DFT results

With PET-OMat-S+D3(BJ) (machine-learned potential), we obtain for AuS2I [C2221] a mean atomic volume of 28 A^3/atom.
With DFT-r2SCAN, we obtain for ZrAl2 [P6/mmm] a mean atomic volume of 18 A^3/atom.
Calculations on La2LuY3Bi6 [C2/m] with DFT-HSE06 yield a mean atomic volume of 33 A^3/atom.
Calculations on AgCu5 [P4/mmm] (pressure: 5 GPa) with DFT-PBEsol yield a mean atomic volume of 12 A^3/atom.
Calculations on KNaLi2S2 [P4mm] with DFT-PBEsol yield a mean atomic volume of 19 A^3/atom.
When Ta2Ni (I4/mcm) is measured, the volume is 15.55 Å³/atom (diffraction). With r2SCAN+SOC, we obtain for CuAl2-type Ta2Ni a mean atomic volume of 15 A^3/atom.
In the lab, NbGa3 (I4/mmm) shows a volume of 15.65 Å³/atom (293 K, diffraction). Calculations on NbGa3 [I4/mmm] with DFT-PBEsol yield a mean atomic volume of 15 A^3/atom.
Calculations on BaGeN2 [P4/nmm] with optB88-vdW yield a mean atomic volume of 16 A^3/atom.